Simulation summary

| compound | symmetry | case | expt. | method | result |
|---|---|---|---|---|---|
| AgAlO2 | P3m1 | - | - | PBE | formation energy from the elements -1.56 eV/atom |
| rocksalt InN | Fm-3m, no. 225 | P = 10 GPa | InN (hexagonal, P63mc) at ambient pressure: density 6.88 g/cm³ (298 K) | PBE | unit-cell edge length a 4.612 angstrom; crystallographic density Dx 8.723 g/cm3; avg. NN distance rNN 2.306 angstrom; ⟨dNN⟩ (In site, 6-fold coordination) 2.306 angstrom |
| Cs2Zn3N2Te | P6/mmm, no. 191 | - | - | SevenNet-l3i5 (machine-learned potential) | softest optical mode frequency at q = 0 (negative if unstable) -52.62 cm-1 |
| Pb3Ti2SnO9 | P4/mmm, no. 123 | P = 6 GPa | - | HSEsol | computed lowest direct band-gap energy E_dir 2.872 eV |
| K2Ca2Cl5Br | Cmmm | - | - | LDA (VWN) | effective mass of electrons 0.43 m0 |
| TaMoRu2Co2 | Imm2, no. 44 | - | - | PET-OMat-S (machine-learned potential) | V/N 13.8 Å^3/atom |
| ZrMo2N3 | P6322, no. 182 | -1.2% biaxial strain parallel to (11-20) | - | PBE | computed band-gap energy 0.00 eV |
| GaAlAs2 | Pmc21 | - | - | GFN1-xTB (tight binding) | bulk modulus 61 GPa |
| rocksalt KF | - | uniaxial [001] strain of -2% | - | revPBE+D3(BJ) | energy relative to the unstrained structure 1.854 meV atom⁻¹; stress along the uniaxial loading direction (positive for tension) -1.603 GPa |
| CsNdO2 | I41/amd, no. 141 | - | CsNdO2 (P63/mmc): volume 20.03 Å³/atom (diffraction) | MACE-MPA-0 (machine-learned potential) | V/N 20.9 Å^3/atom |
| NiFeO3 | R32 | - | - | revPBE | DOS within ~0.2 eV of EF 0.630 states/eV per atom; maximum atom-resolved spin moment 2.992 Bohr magnetons |
| ordered Sn0.2Ge0.8S0.2Te0.8 | R3m, no. 160 | uniaxial [11-20] strain of +1.5% | - | rev-vdW-DF2 | effective mass of electrons 0.25 m0 |